First-principles data

Crystal	Symmetry	System	Functional	Calculated E_gap [eV]	lab value
hexagonal LiRh	P-6m2, hexagonal	lattice parameters set to LiPt values	r2SCAN	0.0	unstrained LiRh (P-6m2): band gap 0 eV (a metal, no gap)
AlN	-	-	HSE06	5.9	band gap 6.2 eV (adamantine, 300 K)
rhombohedral MgCdSn2O6	R3, rhombohedral	+2% (0001) biaxial strain	HSE06@PBE	2.8	-
TiTaC2	R-3m	+1% biaxial strain in the (0001) plane	PBEsol	0.0	-
rutile (TiO2)	-	-1.5% (001) biaxial strain	HSEsol	3.4	unstrained TiO2 (rutile, P42/mnm): band gap 3.0 eV
rhombohedral Y3ScO6	R3, rhombohedral	-	r2SCAN	5.2	-
orthorhombic ordered Sn0.25Si0.75O2	Cmmm, orthorhombic	+1% (001) biaxial strain	LDA	2.8	-
Mo4SSe7	P3m1	-1.5% biaxial strain in the (0001) plane, other dimensions held	PBE+D3(BJ)	0.6	-
cubic Pb2TiSnO6	Fm-3m, cubic	-	PBE0	4.9	-
B3SbAs2	Imm2	-	PBE0@PBE	2.1	-
WSe2	-	two-dimensional crystal, isotropic in-plane strain of +4%	HSE06	1.6	-
tetragonal Bi2OTe2	P4/nmm, tetragonal	-	LDA	0.4	-
monoclinic PdPtGeSi	Pm, monoclinic	external pressure of 10 GPa	PBE	0.0	-
monoclinic Sc5In2N7	C2/m, monoclinic	C2/m chemical order, 38% hetero-pairs	PW91	0.9	-
rhombohedral ordered Sr0.5Ca0.5O	R-3m, rhombohedral	external pressure of 2 GPa	HSE06@PBE	5.2	-
Si5C3	P-43m	at 2 GPa	HSE06	0.0	-